Simulation summary

DFT (PBEsol) predicts that PdPtGeSi (P4mm) has an average volume per atom of 14.9 Å3/atom. HSEsol predicts that HfSnS2Se2 (Pm) (+1.6% (100) biaxial strain) has a computed Eg of 0.00 eV. PET-OMat-S (machine-learned potential) predicts that PtCu2Al6 (P-3m1) has an average volume per atom of 16.6 Å3/atom. GFN1-xTB (tight binding) gives W (wolfram) (Im-3m) a Voigt–Reuss–Hill shear modulus of 140.7 GPa, a Young's modulus E in the Hill approximation of 362.1 GPa, an elastic tensor component C11 of 424.3 GPa, an elastic tensor component C12 of 212.3 GPa, an elastic tensor component C44 of 170.1 GPa and a Poisson's ratio (Hill) of 0.287. In experiments on it, the shear modulus is 160.6 GPa (bcc), the Young's modulus is 407 GPa (wire), the C11 is 523.3 GPa (single crystal, 300 K, adiabatic), the C12 is 204.37 GPa (cubic, single crystal, 297 K), the C44 is 151.5 GPa (single crystal) and the Poisson's ratio is 0.28 (wire). PET-MAD-S 1.6 (machine-learned potential) gives NiWNb2Mo4 (P4/mmm) (+0.5% biaxial strain in the (001) plane) an average volume per atom of 15.8 Å3/atom. SevenNet-l3i5 (machine-learned potential) predicts that Sr2MnCoO6 (P4/mmm) (-1% [110] uniaxial strain) has an average volume per atom of 12.0 Å3/atom. DFT (PBEsol) gives Ba3S2Se (P-6m2) an elastic tensor component C13 of 28.04 GPa, an elastic tensor component C33 of 83.46 GPa, an elastic tensor component C44 of 26.23 GPa, a Poisson's ratio (Hill) of 0.281, a longitudinal wave speed cL in a polycrystal of 3.942 km s⁻¹ and a transverse acoustic velocity vT in polycrystalline form of 2.176 km s⁻¹. AM05 gives MgGeN2 (magnesium germanium nitride) (R-3m) (remark: doubtful: the gap is so narrow that the bands may be inverted) a me* of 0.17 m0. MACE-MPA-0 (machine-learned potential) gives Ta2NbN3 (Imm2) (+2.4% (001) biaxial strain) an energy difference ΔE with respect to the unstrained lattice of 17.76 meV per atom and a mean biaxial stress (tension positive) of 10.06 GPa. DFT (PBEsol) predicts that ScNbO4 (scandium orthoniobate) (P-4m2) (10 GPa) has an average volume per atom of 10.0 Å3/atom. DFT (PBE) predicts that MnTe (manganese monotelluride) (Cmcm) has a near-Fermi-level density of states (DOS, window half-width ≈ 0.4 eV) of 0.542 states/eV per atom and a largest local spin magnetic moment μ_spin of 4.159 μB. As measured, MnTe (P63/mmc) has an ordered moment of 4.35 μB (single crystal, for Mn, single-crystal neutron diffraction at 90 K). DFT (PBEsol) gives YNbO4 (P-4m2) (at 8 GPa) a computed Eg of 1.63 eV. When YNbO4 (C2/c) at ambient pressure is measured, the optical gap is 4.3 eV (luminescence excitation spectrum). DFT (PBEsol) predicts that tetragonal PbTiO3 (P4mm) has an average volume per atom of 12.6 Å3/atom. As measured, PbTiO3 (P4mm) has a volume of 12.68 Å³/atom (298 K, diffraction). DFT (LDA) gives Co (Fm-3m) a near-Fermi-level density of states (DOS, window half-width ≈ 0.2 eV) of 1.156 states/eV per atom, an average Fermi velocity of 3.692 10⁵ m/s, an electron spin polarization in an energy window around EF of -67.28 %, a Voigt–Reuss–Hill shear modulus of 129.4 GPa, a Young's modulus E in the Hill approximation of 334.9 GPa and an elastic tensor component C11 of 375.1 GPa. In the lab, it shows a Young's modulus of 199.7 GPa (β (fcc), 298 K) and a C11 of 225 GPa (298 K). In the lab, Co (P63/mmc) shows a shear modulus of 75 GPa. PBE0@PBE gives LuTaO4 (lutetium orthotantalate) (P-4m2) a computed lowest direct band-gap energy E_dir of 5.917 eV. DFT (PBEsol) predicts that Y2Ru3Ni (R-3m) (+1% (11-20) biaxial strain) has an average volume per atom of 16.7 Å3/atom. PET-OMat-S (machine-learned potential) gives ZrTiNbN3 (P3m1) an average volume per atom of 10.9 Å3/atom. PET-OMat-S (machine-learned potential) predicts that Al3Sb2As (I-4m2) has a ΔHf of -0.23 eV atom⁻¹. DFT (LDA) predicts that Cd7ZnS8 (P3m1) (ε_biax = +1.6% in the (11-20) plane, all other strains zero) has a me* of 0.10 m0. DFT (PBEsol) gives NaCaBr3 (Pm-3m) a harmonic average of the effective mass of holes over crystal directions of 1.341 m0. revPBE predicts that SrBiCuS3 (Cmcm) has a harmonic average of the effective mass of holes over crystal directions of 2.652 m0. GW (G₀W₀@PBE) predicts that MgZnHf2O6 (R3) has a computed lowest direct band-gap energy E_dir of 6.449 eV. DFT (PBEsol) predicts that Ag3PS4 (silver orthothiophosphate) (Pmn2_1) (+2.4% (001) biaxial strain) has a harmonic average of the effective mass of holes over crystal directions of 1.124 m0, an energy difference ΔE with respect to the unstrained lattice of 5.253 meV per atom and a mean biaxial stress (tension positive) of 1.878 GPa. DFT (r2SCAN) predicts that a sheet of Si3H (+2% biaxial strain in its plane) has a valence band maximum below the vacuum level of 4.94 eV.